DFT results

K2Pd3O6 in P-1; DFT-r2SCAN; formation energy: -0.86 eV per atom
cubic LiNi3C in Pm-3m; DFT-PBE; volume: 10.6 Å³ per atom
hexagonal SnSe in P63mc; rev-vdW-DF2; volume: 29.2 Å³ per atom [experimental value: SnSe (Fm-3m): volume = 27.27 Å³/atom (diffraction)]
orthorhombic MgFeTi4O10 in Amm2; r2SCAN+U; theoretical band gap: 1.49 eV
cubic Ti3Sn in Pm-3m; DFT-PBE; volume: 18.1 Å³ per atom
tetragonal KCuZnTe2 in I-4m2; DFT-HSE06; theoretical band gap: 1.96 eV
CrVO3 in C2/c; DFT-PBE; largest atomic moment: 2.56 μB; magnetisation: 1.05 T; size of the spin polarisation at Fermi level: 100 %; lead of parallel spins over the best other order: 8 meV per magnetic atom
orthorhombic Ca6CuGe in Pmc21; DFT-r2SCAN; density: 2.40 g/cm³; cohesive energy: 2.77 eV/atom
monoclinic Ni2Al2O5 in C2/m; r2SCAN+U; largest atomic moment: 1.65 μB; magnetisation: 0.00 T; lead of parallel spins over the best other order: -76 meV per magnetic atom
ScNiB2 in Pnma, no spin; DFT-r2SCAN; volume: 10.2 Å³ per atom
cubic KGeBr3 in P213; DFT-HSE06; theoretical band gap: 3.91 eV
monoclinic TiTcO4 in P2/c; r2SCAN+U; formation energy: -2.50 eV per atom
orthorhombic KCu2VS4 in Ama2; DFT-r2SCAN; density: 3.24 g/cm³; energy above competing phases: -9 meV/atom; cohesive energy: 4.11 eV/atom
monoclinic Ag2In2GeS6 in Cc; DFT-r2SCAN; electronic permittivity by r2SCAN: 6.20
Rb2PtAs2S6 in P-3; r2SCAN+rVV10; volume: 24.7 Å³ per atom
Li2MnF5 in C2/c; a test of r2SCAN's magnetic order (no splitting calculated); mean altermagnetic splitting in HSE06: 0.000 eV